DFT results

Within PBEsol, CaSc3V2Mo2C8 (P3m1) is found to have an energy of formation of -0.4 eV per atom.
Within HSE06, NaIn3S5 (Pbam) is found to have a calculated least direct gap of 2.27 eV.
Within r2SCAN, TiAlGe (Cmcm) (spin-orbit: if heavy) is found to have a phonon-limited resistivity at 300 K along the best direction in r2SCAN, with any correction for spin-orbit coupling of 11.44 μΩ cm, a ratio of the highest to the lowest resistivity by direction in r2SCAN, with any correction for spin-orbit coupling of 2.66, a phonon-limited resistivity at 77 K by Ziman's formula in r2SCAN, with any correction for spin-orbit coupling of 1.85 μΩ cm, a rise of the phonon-limited resistivity with temperature at 300 K in r2SCAN, with any correction for spin-orbit coupling of 0.391 % per K, a Drude lifetime of the electrons at 300 K in r2SCAN, with any correction for spin-orbit coupling of 14.6 fs and a plasma energy in r2SCAN, with any correction for spin-orbit coupling of 4.33 eV.
Y2Be2(BO3)3(OH)·H2O (P1) was studied in r2SCAN+rVV10, where its net moment equals 0.0 μB per atom.
dipotassium triselenide (Immm) was studied in an independent-particle absorption spectrum (r2SCAN+rVV10, shifted to HSE06's gap), where its long-wave birefringence by independent particles equals 1.628, its spread of the onset of absorption between polarisations equals 1.52 eV, its long-wave refractive index by independent particles equals 2.96, its electronic permittivity by independent particles equals 8.77, its limiting solar efficiency of a film 100 nm thick equals 9.0 % and its calculated height of the onset of absorption above the band gap equals 0.86 eV.
Within HSE06, Li3LuZr3Ni4In3Bi (Cm) is found to have a volume of 17 Å³ per atom.
ordered Mg0.25Cd0.5Zn0.25Sb (P21) was studied in r2SCAN, where its bulk modulus equals 46 GPa.
Within r2SCANh, LiSi2As3 (Cmc21) is found to have an electronic permittivity of 9.31, a lowest optical vibration at Γ of 64 cm⁻¹ and a highest vibration at Γ, with the longitudinal shift of 442 cm⁻¹.
Within r2SCAN+rVV10, Ag7Cd3Ga9Te20 (R3) is found to have a shear modulus of 14 GPa and a Young's modulus of 37 GPa.
Within r2SCAN, the (100) surface of ScGaS3 (Cc) is found to have a surface energy of 0.6 J/m².
zinc-blende GeSi (F-43m) was studied in r2SCAN, quasi-harmonic to first order, where its mean linear thermal expansion at 300 K by r2SCAN equals 4.5 10⁻⁶/K, its mean linear thermal expansion from 300 to 1000 K by r2SCAN equals 5.4 10⁻⁶/K, its mean Grüneisen parameter at 300 K by r2SCAN equals 0.68 and its thermal pressure coefficient at 300 K by r2SCAN equals 1.13 MPa/K.
Within HSE06, NaCaTmS3 (C2/m) (remark: 4f levels left out) is found to have a calculated band gap of 3.3 eV.
Within r2SCAN, CaBe2Ge2 (P4/nmm) is found to have an energy of formation of -0.3 eV per atom.
Within HSE06, NaAg3Ti2Se6 (P1) is found to have a calculated least direct gap of 1.24 eV.
Nb4CN2 (I4/mmm) (spin-orbit: if heavy) was studied in r2SCAN, where its logarithmic mean energy of the phonons that couple in r2SCAN, with any correction for spin-orbit coupling equals 20.8 meV, its London penetration depth without defects in r2SCAN, with any correction for spin-orbit coupling equals 55 nm, its coherence length without defects in r2SCAN, with any correction for spin-orbit coupling equals 30 nm, its spread of the superconducting gap over the Fermi surface in r2SCAN, with any correction for spin-orbit coupling equals 70 % and its product of λ and the phonons' mean square energy in r2SCAN, with any correction for spin-orbit coupling equals 864 meV².
Within Boltzmann equation in r2SCAN+rVV10, chalcopyrite zinc tin nitride (I-42d) (temperature: 300) is found to have a mean lattice thermal conductivity in r2SCAN with dispersion forces at 300 K of 51.0 W/(m K), a lattice thermal conductivity in its worst direction at 300 K by the Boltzmann equation in r2SCAN of 49.12 W/(m K), a ratio of the best direction's lattice thermal conductivity to the worst's at 300 K by the Boltzmann equation in r2SCAN of 1.12, a mean width of the phonons, as a share of their frequency, at 300 K by the Boltzmann equation in r2SCAN of 0.38 % and a share of the lattice thermal conductivity that is tunnelling between modes at 300 K by the Boltzmann equation in r2SCAN of 0.70 %.
Within strained cells' stresses (r2SCAN), TiAuIn (F-43m) (temperature: 600, bands: hse06, carriers: electrons, doping: 19) is found to have a longitudinal modulus, as AMSET was given it of 181 GPa.
Mg2GeP2Se (I-4m2) was studied in r2SCAN+rVV10, where its energy of formation equals -0.7 eV per atom.
Within r2SCAN+rVV10, B4O3N2 (P1) is found to have an energy of formation of -2.0 eV per atom.
Within r2SCAN+D4, BiAsO3 (P21/c) is found to have a lowest optical vibration at Γ of 38 cm⁻¹, a highest vibration at Γ, with the longitudinal shift of 754 cm⁻¹ and a static permittivity across the layers of 21.82.
Within DD-r2SCANH, AlSiCN (P3m1) is found to have an excess of the least direct gap over the band gap by DD-r2SCANH of 0.99 eV.
Within r2SCAN, Cs6InGaSb4 (P21/m) is found to have a volume of 50 Å³ per atom.
Within r2SCAN+rVV10, 1T-platinum disulphide (P-3m1) is found to have a volume of 19 Å³ per atom. In the lab, it shows a volume of 18.26 Å³/atom (diffraction).
Within r2SCAN, the HfAlCN (01-12) surface (P3m1) is found to have a surface energy of 1.9 J/m².